Simulation summary

r2SCAN+D3(BJ) predicts that ordered HfS0.6SeTe0.4 (P3m1, no. 156) (ε_biax = +3% in the (0001) plane) has an E_strained − E_unstrained of 18.45 meV per atom and an average in-plane stress (σ_xx + σ_yy)/2 (tensile > 0) of 3.676 GPa. HISS gives NaAgCl6 (R-3, no. 148) a theoretical energy gap of 1.38 eV. PBEsol+D3 gives CaOCl (C2/m, no. 12) a formation energy per atom of -2.46 eV per atom. HISS predicts that La4Ti3O12 (R-3, no. 148) (ε_biax = -1.2% in the (11-20) plane) has a theoretical energy gap of 5.21 eV. When unstrained La4Ti3O12 (R-3) is measured, the band gap is 3.95 eV (powder, diffuse reflectance onset). GAM predicts that NbPtZn (P-6m2, no. 187) has a product of resistivity and electron mean free path in the ab plane of 17.90 10⁻¹⁶ Ω m² and a product of resistivity and electron mean free path along the c direction of 6.925 10⁻¹⁶ Ω m². PBEsol predicts that Ge2SSe3 (C2) has a formation energy per atom of -0.25 eV per atom. optB86b-vdW predicts that thortveitite-type Mn2As2O7 (remark: not the ground state; doubtful: it includes the strain energy of another functional's geometry) has a formation energy per atom of -1.41 eV per atom. PBEsol+DMFT predicts that CoAl2 (Fm-3m) has a largest persistent d-electron local moment in the paramagnet of 0.117 μB, an instantaneous d-shell moment (maximum over sites) of 1.305 μB and a mass enhancement m*/m of 1.256. SCAN+rVV10 predicts that SO2 (Aea2, no. 41) has an average volume per atom of 16.3 A^3/atom. As measured, SO2 (Aea2) has a volume of 18.45 Å³/atom (143 K, diffraction). WC gives CsRbHgGeSe4 (I222, no. 23) an average volume per atom of 30.4 A^3/atom. PET-MAD-S 1.6 (machine-learned potential) predicts that Y2Zr4Pt5Rh (I4/mmm, no. 139) has an incompressibility of 121 GPa. HSE06 gives Mg6SSe2Te3 (Pm) (-1.2% biaxial strain in the (100) plane) a theoretical minimum vertical band gap of 2.819 eV. PBEsol gives InAl3N3Sb (P3m1, no. 156) an average volume per atom of 15.5 A^3/atom. HSE06 predicts that delta′-NbN (P63/mmc) (-0.8% uniaxial strain along [0001]) has a mean density of states in a window of roughly ±0.2 eV centred on E_F of 0.130 states/eV per atom, an E_strained − E_unstrained of 1.396 meV per atom and a uniaxial tensile stress (negative in compression) of -5.382 GPa. r²SCAN predicts that Ag4TiTe4 (I-42m) has an average volume per atom of 29.5 A^3/atom. r²SCAN gives ordered AlAs0.5Sb0.5 (Pmn2_1, no. 31) (at p = 6 GPa) an a of 4.071 Å, a cell parameter along the b axis of 7.062 Å, a c of 6.693 Å, a volumetric mass density of 4.326 g/cm3, a mean nearest-neighbor separation of 2.451 Å and a shortest Sb–neighbor distance in the first coordination shell of 2.568 Å. PBEsol gives B3 AlSb (ε_biax = +0.8% in the (110) plane) a lowest ω_opt(Γ) (< 0 if imaginary) of 306.6 1/cm, an average lattice thermal conductivity at 300 K of 41.15 W/(m·K) and a mean phonon thermal conductivity κ_ph at 300 K, excluding phonon-isotope scattering of 42.17 W/(m·K). In experiments on unstrained AlSb (F-43m), the thermal conductivity is 57 W/(m K) (300 K, handbook value). LDA (VWN) predicts that ordered Zr2.5Ti0.5Sn (I4/mmm, no. 139) (under +4.5% shear between [001] and [110]) has a theoretical energy gap of 0.00 eV. r²SCAN gives Ti3W2V (P4/mmm, no. 123) (remark: not the ground state; doubtful) a lowest ω_opt(Γ) (< 0 if imaginary) of 59.78 1/cm. r²SCAN predicts that ZnBiO2I (I4mm, no. 107) (remark: without LO-TO splitting) has a highest phonon wavenumber at q = 0 (without LO–TO splitting) of 490 1/cm. r²SCAN predicts that HfCo2Si2 (I4/mmm) has a formation energy per atom of -0.70 eV per atom. PET-OMat-S (machine-learned potential) predicts that cadmoselite (CdSe) (ε_biax = -2% in the (10-10) plane) has an average volume per atom of 29.3 A^3/atom. Experimentally, unstrained CdSe (P63mc) has a volume of 28.05 Å³/atom (diffraction). PET-MAD-S 1.6 (machine-learned potential) predicts that Ir7Cd (Fm-3m, no. 225) has a lowest ω_opt(Γ) (< 0 if imaginary) of 66.78 1/cm. PBEsol gives CrReNi8 (P4/m, no. 83) a formation energy per atom of -0.05 eV per atom. PBEsol predicts that In6NP4As (P3m1) (at 0.5 GPa) has an average volume per atom of 23.9 A^3/atom. HSE06 predicts that ScAgCuIn (F-43m, no. 216) (ε_biax = +2% in the (001) plane) has a lowest ω_opt(Γ) (< 0 if imaginary) of 101.2 1/cm. PBEsol gives Nb2SnSe6 (P-3m1, no. 164) a mean density of states in a window of roughly ±0.2 eV centred on E_F of 0.510 states/eV per atom. LDA+SOC predicts that TaFeIrAl (F-43m, no. 216) has a net magnetization of 0.24 μ_B/atom. MACE-MPA-0 (machine-learned potential) gives HfSiSe4 (I41/amd) an average volume per atom of 25.8 A^3/atom. TM gives beta-WB (Cmcm, no. 63) (uniaxially strained by +1% along [001], zero transverse strain) a mean density of states in a window of roughly ±0.2 eV centred on E_F of 0.394 states/eV per atom, an avg. Fermi velocity v_F of 6.633 10⁵ m/s, an E_strained − E_unstrained of 1.728 meV per atom and a uniaxial tensile stress (negative in compression) of 5.580 GPa. r2SCAN+rVV10 gives Mn5Mo (C2/m, no. 12) (remark: doubtful) a mean density of states in a window of roughly ±0.2 eV centred on E_F of 0.859 states/eV per atom, a DOS spin polarization near E_F of -36.66 % and a largest local magnetic moment (spin contribution) of 3.539 μB. PBEsol+U gives BaCo2F6 (P-31m, no. 162) (+1.6% strain applied along the [11-20] axis) a largest local magnetic moment (spin contribution) of 2.774 μB.